{"compound": "Ga₃Ir₂Fe", "space_group": "P4/mmm", "method": "PET-OMat-S (machine-learned potential)", "lowest optical phonon at the zone centre (negative if imaginary) [cm⁻¹]": 65.53}
{"compound": "cadmium germanium diphosphide chalcopyrite", "method": "LAK", "median energy of the optical transitions [eV]": 4.373}
{"compound": "lead ferrotantalate", "space_group": "P4/mmm", "method": "LDA (VWN)", "remark": "not the ground state", "density of states within about 0.2 eV of the Fermi level [states/eV per atom]": 0.323, "spin polarisation near the Fermi level [%]": -47.45, "largest spin moment on one atom [μB]": 3.163, "expt.": "Pb2FeTaO6 (alloy, R3m): ordered moment = 3.08 μB (for Fe, 10 K, neutron powder diffraction)"}
{"compound": "Ag₄Pd₂Ti", "space_group": "C2/m", "system": "at p = 5 GPa", "method": "DFT (r2SCAN)", "density of states within about 0.2 eV of the Fermi level [states/eV per atom]": 0.441}
{"compound": "HfAsO₄F", "space_group": "C2/m", "method": "hybrid DFT (HSE06)", "volume [Å³/atom]": 12.8}
{"compound": "InNbS3", "space_group": "P21/m", "system": "on the lattice of AuNbS3", "method": "rev-vdW-DF2", "reflectance at 589 nm [%]": 36.33, "refractive index at 589 nm": 2.947, "extinction coefficient at 589 nm": 1.713, "refractive index at 193 nm": 1.401, "extinction coefficient at 193 nm": 2.051}
{"compound": "MgZr3P", "space_group": "Pm-3m", "method": "MACE-MPA-0 (machine-learned potential)", "remark": "without LO-TO splitting", "highest zone-center phonon [cm-1]": 465}
{"compound": "CuCo₂Ca₂O₅", "space_group": "Amm2", "system": "+2% (001) biaxial strain", "method": "v2-sregTM", "remark": "doubtful: the result may owe much to the strain of another method's geometry", "magnetic moment [μB/atom]": 0.41}